Ti2MoC2Si [P6_3mc, hexagonal] / DFT-PBEsol / lowest optical phonon at the zone centre (negative if imaginary) 87.18 cm⁻¹ / resistivity from phonons at 300 K (in the basal plane) 24.60 μΩ cm / resistivity from phonons at 300 K (along c) 41.67 μΩ cm / electron-phonon coupling constant λ 0.441 / electrons' mean free path at 300 K 7.411 nm
ordered La5Mg0.5Cd0.5 [I4/mmm, tetragonal] / MACE-MPA-0 (machine-learned potential) / lowest optical phonon at the zone centre (negative if imaginary) 41.75 cm⁻¹
rhombohedral LaAlO3 [R-3c, rhombohedral], uniaxial [11-20] strain of +1% / DFT-PBEsol / lowest optical phonon at the zone centre (negative if imaginary) 55.51 cm⁻¹ / mean lattice thermal conductivity at 300 K 8.799 W/(m K) / lattice thermal conductivity across the c axis at 300 K 8.662 W/(m K) / lattice thermal conductivity along the c axis at 300 K 9.071 W/(m K) / mean lattice thermal conductivity at 300 K with a single isotope of each element 8.805 W/(m K); vs observed: unstrained LaAlO3 (R-3c): thermal conductivity 9 W/(m K) (295 K), thermal conductivity 0.32 W/(cm K) (single crystal, substrate at superconducting YBCO bolometer operating temperature), thermal conductivity 11.5 W/(m K) (295 K, dc heated bar)
Pb4CdSTe4 [R-3m, rhombohedral], biaxial ε_∥ = +1.6%, (0001) plane / DFT-PBEsol / lowest optical phonon at the zone centre (negative if imaginary) 31.55 cm⁻¹
Mo3Ag [P2/m] / PET-OMat-S (machine-learned potential) / lowest optical phonon at the zone centre (negative if imaginary) 63.44 cm⁻¹
Zr5Mo [C2/m, monoclinic], (001) biaxial strain, ε_∥ = +2.4%, ε_⊥ = 0 / DFT-PBEsol / lowest optical phonon at the zone centre (negative if imaginary) -27.02 cm⁻¹
Cu2GeTe3 [Imm2], +1% biaxial strain in the (010) plane / DFT-r2SCAN / lowest optical phonon at the zone centre (negative if imaginary) 49.70 cm⁻¹
Cs2Ag3H5 [C2/m, monoclinic], keeping the Cs2Na3H5 lattice / DFT-PBEsol / lowest optical phonon at the zone centre (negative if imaginary) -685.0 cm⁻¹
ordered MoSn1.5Ge0.5 [Fmm2, orthorhombic], keeping the Mo2Sn3Pb lattice / DFT-PBEsol / lowest optical phonon at the zone centre (negative if imaginary) 93.24 cm⁻¹
ordered MgS0.2Te0.8 [I-4, tetragonal] / DFT-PBEsol / lowest optical phonon at the zone centre (negative if imaginary) 58.50 cm⁻¹ / mean electronic relative permittivity 5.450 / long-wavelength refractive index (mean over directions) 2.334 / birefringence (extraordinary less ordinary index) -0.005
Al6P5As [P-4m2, tetragonal] / PET-OMAD-S (machine-learned potential) / lowest optical phonon at the zone centre (negative if imaginary) 73.97 cm⁻¹ / mean lattice thermal conductivity at 300 K 41.29 W/(m K) / lattice thermal conductivity across the c axis at 300 K 46.60 W/(m K) / lattice thermal conductivity along the c axis at 300 K 30.68 W/(m K) / mean lattice thermal conductivity at 300 K with a single isotope of each element 41.29 W/(m K)
InFeB2O6 [R-3, rhombohedral], uniaxial [11-20] strain of +1% / DFT-r2SCAN (remark: not the ground state) / lowest optical phonon at the zone centre (negative if imaginary) 178.2 cm⁻¹
Na2MgHgF6 [R3, rhombohedral], uniaxial [1-100] strain of +1% / DFT-PBEsol / lowest optical phonon at the zone centre (negative if imaginary) 102.8 cm⁻¹ / mean electronic relative permittivity 2.356 / long-wavelength refractive index (mean over directions) 1.535
In2SbS [P4/mmm, tetragonal] / HISS (remark: doubtful: the k-mesh, or the interpolation on it, may be too coarse) / lowest optical phonon at the zone centre (negative if imaginary) -90.59 cm⁻¹
Be3HgS4 [Cmmm] / DFT-r2SCAN / lowest optical phonon at the zone centre (negative if imaginary) -353.4 cm⁻¹
LuNbO4 [P4/nbm, tetragonal] / SevenNet-l3i5 (machine-learned potential) / lowest optical phonon at the zone centre (negative if imaginary) 80.60 cm⁻¹